Calculated properties

We ran MACE-MPA-0 (machine-learned potential) on ordered Sr3Al0.5Ga0.5O [Fm-3m, cubic] and found that its shear modulus (Hill average) is 27.59 GPa, its Young's modulus (Hill average) is 66.54 GPa, its highest zone-centre vibration of the computed cell is 270.5 cm⁻¹, its Poisson's ratio (Hill average) is 0.206, its longitudinal speed of sound in a polycrystal is 4.333 km/s and its transverse speed of sound in a polycrystal is 2.636 km/s.
When the (001) surface plane of cementite-type Cr3C (11.2 Å slab) is calculated with DFT (PBEsol), the work function is 4.6 eV.
When the Cd_Nb defect in NbS [P-3m1, trigonal] (on 1 of 18 sublattice sites) is calculated with WC, the density of states within about 0.4 eV of the Fermi level is 0.582 states/eV per atom.
When the S_P defect in ordered CdSiP0.5As1.5 [C2, monoclinic] (on 1 of 4 sublattice sites) is calculated with hybrid DFT (HSE06), the calculated widest gap near the Fermi level is 1.285 eV and the calculated gap between filled and empty levels is 0.000 eV.
We ran DFT-LDA on the Si_C defect (site 2 of 3) in Zr7C3N4 [Cm, monoclinic] (on 1 of 9 sublattice sites) and found that its density of states within about 0.4 eV of the Fermi level is 0.261 states/eV per atom.
When a thin (110)-oriented layer of ZrPd2In (around 9 angstroms thick, outermost indium swapped out for tin) is calculated with DFT (PBEsol), the calculated band gap is 0.0 eV.
We ran PET-OMat-S (machine-learned potential) on the Se_P defect in CeRu2P2 [I4/mmm, tetragonal] (on 1 of 10 sublattice sites) and found that its substitution energy is 1.4 eV.
We ran DFT (PBEsol) on the (10-10) surface plane of YScPt [P-62m, hexagonal] (12.2 Å slab) and found that its density of states within about 0.2 eV of the Fermi level is 1.242 states/eV per atom.
We ran HSE12s on the (110) surface plane of Ti2Ru3Ga [P4/mmm, tetragonal] (8.6 Å slab) and found that its density of states within about 0.2 eV of the Fermi level is 0.460 states/eV per atom.
When the (001) surface of SrMg3Cu [P21/m] (13.7 Å film) is calculated with DFT (r2SCAN), the surface energy is 0.7 J/m2.
When the neutral P_Al defect (site 3 of 6) in Al3PAs2 [Pm, monoclinic] (supercell size: 48 atoms) is calculated with hybrid DFT (HSE06), the calculated widest gap near the Fermi level is 1.097 eV and the calculated gap between filled and empty levels is 0.559 eV.
When Ge substituting for As (8-fold site) in Sr2Ag4SbAs3 [C222] (1 in 9) is calculated with DFT (r2SCAN), the density of states within about 0.4 eV of the Fermi level is 0.256 states/eV per atom.
We ran r²SCAN+rVV10 on the (110) surface plane of Ta8Ni [I4/mmm, tetragonal] (13.5 Å slab) and found that its surface energy is 3.1 J/m2.
When a neutral B interstitial in Ca2Rh3As [R-3m] (24-atom cell) is calculated with DFT (PBEsol), the density of states within about 0.4 eV of the Fermi level is 0.500 states/eV per atom.
When Mg2Sc6N [Fm-3m, cubic] is calculated with r²SCAN+D3(BJ)-ATM, the density of states within about 0.4 eV of the Fermi level is 0.930 states/eV per atom.
We ran hybrid DFT (HSE06) on the Ga_Cd defect (site 2 of 2) in AgCd2InS4 [Cm, monoclinic] (on 1 of 8 sublattice sites) and found that its calculated widest gap near the Fermi level is 0.990 eV and its calculated gap between filled and empty levels is 0.000 eV.
When the Cd_In defect in ordered In0.25Ga0.5Al0.25As [Pmm2, orthorhombic] (on 1 of 4 sublattice sites) is calculated with DFT (r2SCAN) (remark: doubtful), the net spin moment of the cell is 0.333 μB and the largest spin moment on one atom is 0.048 μB.
We ran SevenNet-l3i5 (machine-learned potential) on the (100) surface of AgZn2AlSe4 [I-42m] (14.4 Å film) and found that its surface energy is 0.5 J/m2.
We ran DFT (PBEsol) on ZnCdHgO3 [C2/m, monoclinic] and found that its density is 8.944 g/cm³, its mean distance to the nearest neighbour is 2.092 Å, its lattice constant a is 17.18 Å, its lattice constant b is 3.227 Å, its lattice constant c is 5.714 Å and its β of the conventional cell is 92.15 °.
We ran rVV10 on ordered TaMo0.5W0.5S4 [Pmm2, orthorhombic] and found that its formation energy is -1.0 eV/atom.
We ran hybrid DFT (HSE06) on Ge substituting for Mg in MgC2 [P42/mnm] (1 in 16) and found that its calculated widest gap near the Fermi level is 2.038 eV and its calculated gap between filled and empty levels is 2.038 eV.
We ran DFT (PBEsol) on a neutral Sb-on-Hf antisite in Hf3Ti7Ga3Sb3 [P-62m] (32-atom cell) and found that its density of states within about 0.4 eV of the Fermi level is 0.817 states/eV per atom.
When a thin (111)-oriented layer of Hf2Co6B (~9 Å thick, indexed on the ordered crystal's axes, outermost Co replaced by Ir) is calculated with DFT (PBEsol), the magnetic moment is 0.1 μB/atom.
When the I_Se defect (site 1 of 5) in ordered Hf0.75Zr0.25S0.75Se1.25 [P1, triclinic] (on 1 of 10 sublattice sites) is calculated with DFT (r2SCAN) (remark: doubtful), the net spin moment of the cell is 0.282 μB and the largest spin moment on one atom is 0.067 μB.
We ran HSE12 on a sheet of CuBiSeTe and found that its ionization potential is 5.5 eV.
When Rb2SrSe2O8 [R-3m, rhombohedral] is calculated with AM05 (remark: doubtful: it includes the strain energy of another functional's geometry), the formation energy is -1.3 eV/atom.
Experiment gives CrN (Fm-3m) an ordered moment of 2.4 μB (for Cr, in the orthorhombic phase below the Néel point, by neutron diffraction). We ran DFT (r2SCAN) on rock-salt CrN [Fm-3m, cubic] (remark: not the ground state) and found that its density of states within about 0.2 eV of the Fermi level is 0.429 states/eV per atom, its mean Fermi velocity is 2.340 10⁵ m/s, its spin polarisation near the Fermi level is 82.70 % and its largest spin moment on one atom is 2.870 μB.
When a neutral In vacancy (6-fold site) in PtAu3In2 [C2/m] (36-atom cell) is calculated with DFT (PBEsol), the mean outward shift of the defect site's first shell of neighbours is -0.184 Å and the largest shift of a host atom is 1.127 Å.
We ran DFT (r2SCAN) on the (110) surface plane of Hf2ZrNi [P4/mmm, tetragonal] (11.2 Å slab) and found that its surface energy is 1.7 J/m2.
We ran DFT (PBEsol) on Ba4SrCa3Te8 [R-3m] (remark: doubtful: the result may have an error that comes from the set-up or the analysis) and found that its electron effective mass is 0.35 m_e.
When LaScNi2Si2 [P-3m1] is calculated with PET-OMat-S (machine-learned potential), the bulk modulus is 106 GPa.
When the (11-20) surface of ZrTiAs2 [P-3m1] (5.5 Å film) is calculated with DFT (PBEsol), the mean distance to the nearest neighbour is 2.500 Å, the distance between the film's outermost nuclei is 4.240 Å and the shortest distance between two atoms is 2.390 Å.